Calculated properties

When CaO3Ti (orthorhombic perovskite, Pnma) is measured, the smallest direct gap is 3.5 eV (Gamma-Gamma, approximate). DFT-PBEsol gives CaO3Ti in P4mm (remark: doubtful: it relaxed to a cell whose proportions differ from the given one's by over 8%) a calculated smallest direct gap of 2.836 eV.
Experimentally, unstrained N4Si3 (P31c) has an optical gap of 5.6 eV (powder, diffuse reflectance edge). HSE06@PBE gives α-N4Si3 in P31c (-1.5% (10-10) biaxial strain, out-of-plane dimension fixed) a calculated smallest direct gap of 6.123 eV.
hybrid DFT (HSE06) gives Be2IP in P3m1 a calculated smallest direct gap of 3.756 eV.
When GaAl3O6 (alloy, R-3c) is measured, the band gap is 7.88 eV (film, XPS energy-loss onset). DFT-PBEsol gives GaAl3O6 in Pm (+0.8% biaxial strain in the (001) plane) a calculated smallest direct gap of 3.177 eV.
PBE+D3(BJ) predicts that VOF3 in Pnc2 (+1.5% biaxial strain in the (100) plane) has a calculated smallest direct gap of 2.187 eV.
DFT (LDA) predicts that InN2Sc in P3m1 has a calculated smallest direct gap of 1.565 eV.
When SSeW (alloy, P63/mmc) is measured, the optical gap is 1.77 eV (1 layer, micro-photoluminescence peak). r²SCAN+D3(BJ) gives SSeW in P-6m2 (+1.6% isotropic strain within the (0001) plane) (remark: doubtful: the gap is so narrow that the bands may be crossed or inverted) a calculated smallest direct gap of 0.239 eV.
PBE0@PBE gives Cd2SnMgSe4 in Pmm2 a calculated smallest direct gap of 2.728 eV.
DFT-PBEsol predicts that LiCdF3 in Pm-3m has a calculated smallest direct gap of 4.386 eV.
B3PW91 predicts that AlGaIn2P4 in P-4m2 has a calculated smallest direct gap of 2.440 eV.
DFT (r2SCAN) gives O6Si2Sn in C222 (under 2.5 GPa pressure) a calculated smallest direct gap of 4.053 eV.
vdW-DF-cx predicts that O2PbSTi in P4/mmm has a calculated smallest direct gap of 0.257 eV.
GLLB-SC predicts that GeN4Si2 in R3m (under 5 GPa pressure) has a calculated smallest direct gap of 4.809 eV.
rev-vdW-DF2 gives AsBaCd2P in P4mm a calculated smallest direct gap of 0.443 eV.
GLLB-SC predicts that a sheet of BiSbSTe2 has a calculated smallest direct gap of 1.685 eV.
r²SCANh predicts that AlAs2In3P2 in Amm2 has a calculated smallest direct gap of 1.327 eV.
optB88-vdW predicts that Al2BiLaO6 in R32 (+3% (0001) biaxial strain, out-of-plane dimension fixed) has a calculated smallest direct gap of 2.573 eV.
DFT-PBEsol gives AlGaN2 in R3m (under uniaxial strain of +1.5% in the [11-20] direction) a calculated smallest direct gap of 2.565 eV.
PBE0 predicts that Cd2Mg2Se3Te in P3m1 has a calculated smallest direct gap of 2.500 eV.
Measurements on LiNbO3 (R3c) find a smallest direct gap of 3.9 eV (single crystal, 298 K, direct transition). DFT-PBEsol gives LiNbO3 in Pnma a calculated smallest direct gap of 2.160 eV.
HSE06@PBE gives Ca2OS in P-4m2 a calculated smallest direct gap of 3.983 eV.
Experiment gives unstrained Ba2CaWO6 (I4/m) a band gap of 3.6 eV (powder, diffuse reflectance). HSE06@PBE predicts that Ba2CaWO6 in Fm-3m (on the lattice of Sr2CaWO6) has a calculated smallest direct gap of 4.757 eV.
In experiments on unstrained O2Ti (anatase, I41/amd), the smallest direct gap is 3.5 eV. hybrid DFT (HSE06) gives O2Ti in Fd-3m (under uniaxial strain of -2.4% in the [001] direction) a calculated smallest direct gap of 4.729 eV.
DFT-PBE gives BaO6PbZr2 in P4/mmm a calculated smallest direct gap of 3.509 eV.